Crystal	Space group	Case	Theory	Remark	Maximum zone-center phonon frequency (no LO-TO splitting) [1/cm]	experiment
wurtzite ZnSe	P63mc	+2% biaxial strain in the (11-20) plane	DFT (PBEsol)	without LO-TO splitting	205	unstrained ZnSe (zinc blende, F-43m): highest zone-centre phonon 205 cm⁻¹ (powder, 300 K, Raman scattering)